crystal, space group, method, remark, result, experiment
FrMnBr3, P63/mmc, PBEsol, not the ground state, Hill-averaged shear modulus GH 6.89 GPa; Young's modulus (Voigt–Reuss–Hill average) 17.91 GPa; elastic stiffness coefficient c11 26.51 GPa; elastic stiffness coefficient c12 9.54 GPa; elastic stiffness coefficient c13 5.90 GPa; elastic stiffness coefficient c33 39.99 GPa, -
Ba2MnB2O6, No. 12, PBEsol, not the ground state, Hill-averaged shear modulus GH 34.14 GPa; Young's modulus (Voigt–Reuss–Hill average) 90.69 GPa; highest spin magnetic moment among all atomic sites 4.285 μB; νH 0.328; longitudinal wave velocity of the polycrystalline aggregate 5.001 km s⁻¹; vt (polycrystal) 2.530 km s⁻¹, -
Cs6BiSbTe6, No. 160, MACE-MPA-0+D3(BJ) (machine-learned potential), -, Hill-averaged shear modulus GH 6.44 GPa; Young's modulus (Voigt–Reuss–Hill average) 16.10 GPa; elastic stiffness coefficient c11 16.83 GPa; elastic stiffness coefficient c12 4.77 GPa; elastic stiffness coefficient c13 6.67 GPa; elastic stiffness coefficient c33 30.79 GPa, -
Fe2Pd3Au, No. 123, PET-OMat-S (machine-learned potential), -, Hill-averaged shear modulus GH 52.63 GPa; Young's modulus (Voigt–Reuss–Hill average) 141.3 GPa; elastic stiffness coefficient c11 236.1 GPa; elastic stiffness coefficient c12 78.89 GPa; elastic stiffness coefficient c13 129.2 GPa; elastic stiffness coefficient c33 198.9 GPa, -
BiSb3S6, No. 11, PBEsol, -, Hill-averaged shear modulus GH 16.60 GPa; Young's modulus (Voigt–Reuss–Hill average) 43.15 GPa; νH 0.300, -
Hf6CuTe2, No. 189, MACE-MPA-0 (machine-learned potential), -, Hill-averaged shear modulus GH 44.27 GPa; Young's modulus (Voigt–Reuss–Hill average) 118.4 GPa; elastic stiffness coefficient c11 176.7 GPa; elastic stiffness coefficient c12 100.4 GPa; elastic stiffness coefficient c13 98.47 GPa; elastic stiffness coefficient c33 145.6 GPa, -
Co3PtNi2, No. 141, PET-OMat-S (machine-learned potential), -, Hill-averaged shear modulus GH 93.77 GPa; Young's modulus (Voigt–Reuss–Hill average) 237.3 GPa; elastic stiffness coefficient c11 242.3 GPa; elastic stiffness coefficient c12 121.1 GPa; elastic stiffness coefficient c13 135.7 GPa; elastic stiffness coefficient c33 247.4 GPa, -
ordered Cd0.6Zn0.4Se0.2Te0.8, No. 44, PET-MAD-S 1.6 (machine-learned potential), -, Hill-averaged shear modulus GH 17.53 GPa; Young's modulus (Voigt–Reuss–Hill average) 46.31 GPa; νH 0.320; longitudinal wave velocity of the polycrystalline aggregate 3.429 km s⁻¹; vt (polycrystal) 1.763 km s⁻¹; θD from the mean sound velocity 186.9 K, -
ordered Cd0.4Hg0.6S0.6Se0.4, No. 44, PBEsol, -, Hill-averaged shear modulus GH 15.37 GPa; Young's modulus (Voigt–Reuss–Hill average) 42.30 GPa; νH 0.376; longitudinal wave velocity of the polycrystalline aggregate 3.373 km s⁻¹; vt (polycrystal) 1.505 km s⁻¹; θD from the mean sound velocity 169.7 K, -
Zr2N2Te, No. 194, PET-OMAD-S (machine-learned potential), -, Hill-averaged shear modulus GH 67.46 GPa; Young's modulus (Voigt–Reuss–Hill average) 173.8 GPa; elastic stiffness coefficient c11 232.5 GPa; elastic stiffness coefficient c12 117.7 GPa; elastic stiffness coefficient c13 79.88 GPa; elastic stiffness coefficient c33 215.4 GPa, -
ordered Mg0.5Zn0.25Cd0.25Te0.25Se0.75, No. 8, PET-OMat-S (machine-learned potential), -, Hill-averaged shear modulus GH 15.97 GPa; Young's modulus (Voigt–Reuss–Hill average) 42.60 GPa; highest phonon frequency at q = 0 for the cell used in the calculation 297.0 cm^-1; νH 0.334; longitudinal wave velocity of the polycrystalline aggregate 3.859 km s⁻¹; vt (polycrystal) 1.926 km s⁻¹, -
TaMo6, No. 139, SevenNet-0 (machine-learned potential), -, Hill-averaged shear modulus GH 28.82 GPa; Young's modulus (Voigt–Reuss–Hill average) 82.50 GPa; elastic stiffness coefficient c11 267.2 GPa; elastic stiffness coefficient c12 180.5 GPa; elastic stiffness coefficient c13 168.8 GPa; elastic stiffness coefficient c33 237.4 GPa, -
PdNi2Au3Sn6, P-3m1, PET-OMat-S (machine-learned potential), -, Hill-averaged shear modulus GH 27.22 GPa; Young's modulus (Voigt–Reuss–Hill average) 73.93 GPa; elastic stiffness coefficient c11 110.2 GPa; elastic stiffness coefficient c12 70.58 GPa; elastic stiffness coefficient c13 70.49 GPa; elastic stiffness coefficient c33 143.7 GPa, -
CaN6, No. 70, HSE06, -, Hill-averaged shear modulus GH 24.14 GPa; Young's modulus (Voigt–Reuss–Hill average) 61.80 GPa; νH 0.280; longitudinal wave velocity of the polycrystalline aggregate 6.009 km s⁻¹; vt (polycrystal) 3.321 km s⁻¹; θD from the mean sound velocity 463.2 K, -
Tl2Cu2GeTe4, No. 42, MACE-MPA-0 (machine-learned potential), -, Hill-averaged shear modulus GH 9.57 GPa; Young's modulus (Voigt–Reuss–Hill average) 25.54 GPa; νH 0.335; longitudinal wave velocity of the polycrystalline aggregate 2.346 km s⁻¹; vt (polycrystal) 1.170 km s⁻¹; θD from the mean sound velocity 126.4 K, -
KPbBr3, No. 63, PET-MAD-S 1.6 (machine-learned potential), -, Hill-averaged shear modulus GH 7.77 GPa; Young's modulus (Voigt–Reuss–Hill average) 20.62 GPa; νH 0.328; longitudinal wave velocity of the polycrystalline aggregate 2.568 km s⁻¹; vt (polycrystal) 1.301 km s⁻¹; θD from the mean sound velocity 132.5 K, -
MgCu2GeTe4, No. 121, PET-OMAD-S (machine-learned potential), -, Hill-averaged shear modulus GH 17.65 GPa; Young's modulus (Voigt–Reuss–Hill average) 47.26 GPa; elastic stiffness coefficient c11 64.28 GPa; elastic stiffness coefficient c12 42.97 GPa; elastic stiffness coefficient c13 41.19 GPa; elastic stiffness coefficient c33 61.48 GPa, -
NbPtGe, P-6m2, SevenNet-l3i5 (machine-learned potential), -, Hill-averaged shear modulus GH 14.58 GPa; Young's modulus (Voigt–Reuss–Hill average) 42.60 GPa; elastic stiffness coefficient c11 229.2 GPa; elastic stiffness coefficient c12 222.2 GPa; elastic stiffness coefficient c13 163.1 GPa; elastic stiffness coefficient c33 172.8 GPa, -
LaY2B6, No. 166, PET-OMat-S (machine-learned potential), -, Hill-averaged shear modulus GH 101.0 GPa; Young's modulus (Voigt–Reuss–Hill average) 241.9 GPa; highest phonon frequency at q = 0 for the cell used in the calculation 638.4 cm^-1; excess enthalpy over a mechanical mixture of P6/mmm YB2 and P6/mmm LaB2 47.28 meV/atom; νH 0.198; longitudinal wave velocity of the polycrystalline aggregate 6.976 km s⁻¹, -
GaAl3AsP2Bi, No. 8, HSE06, -, Hill-averaged shear modulus GH 42.04 GPa; Young's modulus (Voigt–Reuss–Hill average) 105.5 GPa; excess enthalpy over a mechanical mixture of R3m GaAl3P3Bi and R3m GaAl3As3Bi 2.766 meV/atom; νH 0.255; longitudinal wave velocity of the polycrystalline aggregate 5.405 km s⁻¹; vt (polycrystal) 3.102 km s⁻¹, -
CaRuCoAs2, No. 119, MACE-MPA-0 (machine-learned potential), -, Hill-averaged shear modulus GH 29.03 GPa; Young's modulus (Voigt–Reuss–Hill average) 75.92 GPa; elastic stiffness coefficient c11 160.8 GPa; elastic stiffness coefficient c12 57.45 GPa; elastic stiffness coefficient c13 46.51 GPa; elastic stiffness coefficient c33 57.57 GPa, -
Ga6AlN7, No. 160, PBEsol, -, Hill-averaged shear modulus GH 107.3 GPa; Young's modulus (Voigt–Reuss–Hill average) 270.9 GPa; elastic stiffness coefficient c11 366.2 GPa; elastic stiffness coefficient c12 118.1 GPa, -
Ta3Mo5, No. 139, EAM (force field), -, Hill-averaged shear modulus GH 97.82 GPa; Young's modulus (Voigt–Reuss–Hill average) 258.1 GPa; elastic stiffness coefficient c11 372.0 GPa; elastic stiffness coefficient c12 165.2 GPa; elastic stiffness coefficient c13 177.8 GPa; elastic stiffness coefficient c33 355.6 GPa, -
rock-salt KI, -, LDA, -, Hill-averaged shear modulus GH 7.36 GPa; Young's modulus (Voigt–Reuss–Hill average) 19.15 GPa; elastic stiffness coefficient c11 40.40 GPa; elastic stiffness coefficient c12 3.85 GPa; elastic stiffness coefficient c44 3.57 GPa; νH 0.301, "shear modulus = 6.21 GPa, Young's modulus = 14 GPa, C11 = 27.4 GPa (single crystal), C12 = 4.5 GPa (ultrasonic pulse technique), C44 = 3.7 GPa (295 K), Poisson's ratio = 0.29 (isotropic average of measured elastic constants)"
Cs2CaZn2S4, C2/m, PBEsol, -, Hill-averaged shear modulus GH 19.88 GPa; Young's modulus (Voigt–Reuss–Hill average) 49.50 GPa; νH 0.245; longitudinal wave velocity of the polycrystalline aggregate 3.804 km s⁻¹; vt (polycrystal) 2.210 km s⁻¹; θD from the mean sound velocity 247.7 K, -
Sr4Ag, Fmmm, PET-OMat-S (machine-learned potential), -, Hill-averaged shear modulus GH 8.04 GPa; Young's modulus (Voigt–Reuss–Hill average) 20.46 GPa; νH 0.273; longitudinal wave velocity of the polycrystalline aggregate 2.741 km s⁻¹; vt (polycrystal) 1.532 km s⁻¹; θD from the mean sound velocity 143.3 K, -
ZrTa2C, No. 65, SevenNet-l3i5 (machine-learned potential), -, Hill-averaged shear modulus GH 36.89 GPa; Young's modulus (Voigt–Reuss–Hill average) 102.0 GPa; νH 0.383; longitudinal wave velocity of the polycrystalline aggregate 4.108 km s⁻¹; vt (polycrystal) 1.790 km s⁻¹; θD from the mean sound velocity 235.1 K, -
GaB3P4, No. 38, PET-MAD-S 1.6 (machine-learned potential), -, Hill-averaged shear modulus GH 81.85 GPa; Young's modulus (Voigt–Reuss–Hill average) 202.6 GPa; highest phonon frequency at q = 0 for the cell used in the calculation 788.0 cm^-1; excess enthalpy over a mechanical mixture of P42/mnm GaP and P42/mnm BP 189.5 meV/atom; νH 0.237; calculated Vickers hardness (empirical relation) 12.36 GPa, -
Zr2GaC, R3m, PET-OMat-S (machine-learned potential), -, Hill-averaged shear modulus GH 69.96 GPa; Young's modulus (Voigt–Reuss–Hill average) 174.1 GPa; elastic stiffness coefficient c11 227.0 GPa; elastic stiffness coefficient c12 72.05 GPa; elastic stiffness coefficient c13 59.79 GPa; elastic stiffness coefficient c33 190.3 GPa, -
ordered In0.4Ga0.6As0.8Sb0.2, No. 119, PET-MAD-S 1.6+D3(BJ) (machine-learned potential), -, Hill-averaged shear modulus GH 30.69 GPa; Young's modulus (Voigt–Reuss–Hill average) 78.38 GPa; elastic stiffness coefficient c11 105.0 GPa; elastic stiffness coefficient c12 25.88 GPa; elastic stiffness coefficient c13 43.83 GPa; elastic stiffness coefficient c33 89.73 GPa, -
Al4AsP3, Pm-3m, SevenNet-0 (machine-learned potential), -, Hill-averaged shear modulus GH 57.93 GPa; Young's modulus (Voigt–Reuss–Hill average) 148.3 GPa; highest phonon frequency at q = 0 for the cell used in the calculation 278.2 cm^-1; excess enthalpy over a mechanical mixture of Fm-3m AlAs and Fm-3m AlP 31.02 meV/atom; νH 0.280; longitudinal wave velocity of the polycrystalline aggregate 7.489 km s⁻¹, -
La4In2O, No. 139, SevenNet-0 (machine-learned potential), -, Hill-averaged shear modulus GH 10.53 GPa; Young's modulus (Voigt–Reuss–Hill average) 29.61 GPa; elastic stiffness coefficient c11 101.9 GPa; elastic stiffness coefficient c12 55.39 GPa; elastic stiffness coefficient c13 32.32 GPa; elastic stiffness coefficient c33 59.13 GPa, -